Simulation summary

Y2Pt2O7 (Fd-3m), gap: HSE06, wavelength: 225, period: 100, width: 30, height: 150; r2SCAN with the gap of HSE06, with independent particles; film refractive index at 225 nm 2.76; film k at 225 nm 1.54
BaMn2Sb2 (I4/mmm); Boltzmann equation in r2SCAN (remark: without scattering by spins); ratio of maximum to minimum directional lattice thermal conductivity at 300 K from the Boltzmann transport equation with the r2SCAN functional 2.01; 300 K lattice thermal conductivity (LTC) in the lowest-κ direction from r2SCAN Boltzmann transport calculations 1.31 W/mK; κ_l,avg at T = 300 K (r²SCAN) 2.2 W/mK
CdTi2O5 (Cmcm); r2SCAN+rVV10; net spin moment 0.00 μ_B/atom
Ag2CuSbSe4 (I-4); r2SCAN+rVV10; volumetric mass density 5.87 g cm⁻³; energy above the convex hull of competing phases 36 meV atom⁻¹; energy of cohesion 3.16 eV atom⁻¹
ordered Mg0.5Cd0.5SiP2 (I-4), temperature: 600, carriers: electrons, doping: 19; DFT-r2SCAN; AMSET-calculated n-type mobility at 600 K along the axis with the second-highest mobility 98 cm²/Vs; polar optical phonon (POP) fraction of intrinsic electron scattering at 600 K 93 %; inverse electron lifetime due to polar phonons in the impurity-free crystal at 600 K 45.3 per ps; electron mobility at n = 10¹⁹ cm⁻³ and 600 K (AMSET) 61 cm²/Vs; AMSET n-type conductivity at 600 K for n = 10¹⁹ cm⁻³ 97 S/cm; (S²σ)_max along the best-performing axis (n-type, T = 600 K, AMSET) 31.5 μW/(cm K²)
LaMgSi2 (I41/amd); G0W0 from r2SCAN; G0W0 quasiparticle lifetime of electrons 2 eV above the Fermi level 16.8 fs; mean free path for inelastic scattering of 2 eV electrons at the G0W0 level 2.5 nm; mean free path for inelastic scattering of 5 eV electrons at the G0W0 level 0.6 nm; G0W0 hole lifetime at 2 eV 10.4 fs; hole IMFP at 2 eV (G0W0) 3.16 nm
perovskite cadmium hafnate; DFT-r2SCAN; net spin moment 0.00 μ_B/atom
Sr12Al14O33 (P1); PBE0; static dielectric constant κ 6.8
Ba4Nb25O40 (P2/m), wavelength: 633, thickness: 10; DFT-PBEsol; color coordinate b* 8; CIELAB chroma C*_ab 9; planar-surface α_s 63 %; luminous transmittance in daylight (10 nm film) 38 %; spectral bandwidth of optical hyperbolicity 0.00 eV; absolute reflectance anisotropy between polarizations at 633 nm 16 points
Ti2TaC3 (Pnma); r2SCAN, from the optical spectrum; ω_p,intra 5.28 eV
Cd2SbBr (I-42d); DFT-r2SCAN; net spin moment 0.00 μ_B/atom
LiGe3SbTe5 (R3m); DFT-r2SCAN; net spin moment 0.00 μ_B/atom
Sm3Mg2In (P4/mmm); DFT-r2SCAN; atomic volume 28.4 Å3/atom
TaNiAs (Pnma); r2SCAN+rVV10, from the Fermi surface; average Drude plasma frequency 2.24 eV
Zn3Ta2O8 (C2/c); DFT-r2SCAN; volumetric mass density 7.14 g cm⁻³; energy above the convex hull of competing phases 0 meV atom⁻¹; energy of cohesion 5.72 eV atom⁻¹
B2 RuGa (Pm-3m); r2SCAN with the coupling to phonons; r2SCAN electronic specific heat coefficient γ, including any spin-orbit correction 6.21 mJ/(mol K²)
Y2SiSe (I41/amd); DFT-r2SCAN; bulk modulus K 73 GPa
AgSbCl4 (P2/c); r2SCAN+rVV10; net spin moment 0.00 μ_B/atom
α-nickel(II) molybdate (C2/m); r2SCAN+U; volumetric mass density 4.92 g cm⁻³; energy above the convex hull of competing phases -61 meV atom⁻¹
Pb9(ClO4)2F16 (R-3); DFT-HSE06; calculated smallest direct gap 6.18 eV
chalcopyrite silver aluminum ditelluride; HSE06+D3; calculated smallest direct gap 2.31 eV; volumetric mass density 5.54 g cm⁻³; energy above the convex hull of competing phases -28 meV atom⁻¹; vs experimental value: band gap = 2.35 eV (chalcopyrite)
NbW (Cmmm); the bands' velocities (r2SCAN, with PBEsol's spin-orbit correction); r2SCAN plasma frequency 7.84 eV
La6WO12 (R-3); phonons at Γ and the response to a field (r2SCAN); ε_s (AMSET input) 26.1; effective PO phonon energy ħω_PO 64 meV
Y2Zr3Si4(103) (P41212); DFT-r2SCAN; E_vac − E_F 3.54 eV
GaAlAsP (R3m); DFT-r2SCAN; heat of formation -0.58 eV atom⁻¹
cubic BaF2 (Fm-3m); DFT-r2SCAN; atomic volume 19.8 Å3/atom; vs experimental value: volume = 19.86 Å³/atom (diffraction)
MgTeO4 (P21/c); r2SCAN with the gap of HSE06, with independent particles; largest principal refractive index in the long-wavelength limit 1.91; oscillator energy in the single-oscillator model of refractive index dispersion 10.2 eV
CuMnHfS4 (Imma); DFT-r2SCAN (remark: the magnetic order is undecided); net spin moment 0.00 μ_B/atom
InTe (indium(II) telluride) (Fm-3m), (111) face; r2SCAN+rVV10; surface energy γ 0.40 J/m^2
ordered Mg0.8Zn0.2O (I4/m); DFT-HSE06; calculated smallest direct gap 5.56 eV
Ti5Os (C2/m); r2SCAN, for the best-conducting or the mean polarisation (remark: above a zero of ε1 at 1.26 eV that is too damped to count); energy ħω_pl of the lowest plasma resonance (highest-conductivity or mean polarisation) 18.62 eV
KCrV2O7 (P2/c); the spin-polarised Bethe-Salpeter equation (on G0W0's levels from HSE06); lowest d-d exciton energy (BSE) 2.14 eV